Simulation summary

Q: What does SCAN give for manganese sulfate (Cmcm)?
A: The m_spin(Mn) is 4.20 μB.
Experimentally, MnSO4 (Cmcm) has an ordered moment of 4.8 μB (for Mn, at 4.2 K, by neutron diffraction, on a polycrystal).

Q: What does r²SCAN give for hexagonal yttrium manganite (P6_3cm)?
A: The m_spin(Mn) is 3.16 μB.
Experimentally, YMnO3 (P63cm) has an ordered moment of 3.3 μB (hexagonal, for Mn, 10 K, neutron powder diffraction).

Task: estimate the HSEsol result for tetragonal dimanganese boride.
Answer: m_spin(Mn) 3.43 μB and m_spin(B) 0.37 μB

Q: What does HSE06+D3 give for cubic V2MnO4 (remark: D3 may have made this false)?
A: The m_spin(Mn) is 3.99 μB and the m_spin(V) is 1.54 μB.
When it is measured, the ordered moment is 4.2 μB (for Mn, roughly, at 5 K, by neutron diffraction, on a powder) and the ordered moment is 1.3 μB (for V, roughly, at 5 K, by neutron diffraction, on a powder).

Q: What does GGA-PBEsol give for Mn2BaP2 (I4/mmm)?
A: The m_spin(Mn) is 1.36 μB.
In experiments on it, the ordered moment is 4.2 μB (ThCr2Si2-type tetragonal, powder, for Mn, neutron diffraction).

Task: estimate the vdW-DF-cx result for SnMn3 (P6_3/mmc).
Answer: m_spin(Mn) 2.38 μB
In the lab, SnMn3 (P63/mmc) shows an ordered moment of 3 μB (hexagonal, AB-stacked breathing kagome, for Mn, neutron diffraction).

Task: estimate the rev-vdW-DF2 result for barium manganite (P6_3mc).
Answer: m_spin(Mn) 2.16 μB
Measurements on BaMnO3 (hexagonal, P63/mmc) find an ordered moment of 3 μB (for Mn, 1.8 K).

Task: estimate the r2SCAN+D4 result for L21 MnRu2Si.
Answer: m_spin(Mn) 3.27 μB

Task: estimate the vdW-DF2 result for β-manganese sulfide (F-43m).
Answer: m_spin(Mn) 3.93 μB
In the lab, it shows an ordered moment of 5 μB (β, zinc blende, for Mn).

Task: estimate the SCAN result for Mn3Sm2Sb4S12 (C2/m) (remark: 4f moments left out).
Answer: m_spin(Mn) 4.25 μB

Q: What does vdW-DF-cx give for scacchite (manganese(II) chloride)?
A: The m_spin(Mn) is 4.33 μB.

Task: estimate the DFT-LDA result for Mo3Mn2O8 (P6_3mc).
Answer: m_spin(Mn) 3.63 μB and m_spin(Mo) 0.03 μB
Experimentally, Mo3Mn2O8 (P63mc) has an ordered moment of 4.2 μB (for Mn, 2 K, neutron powder diffraction).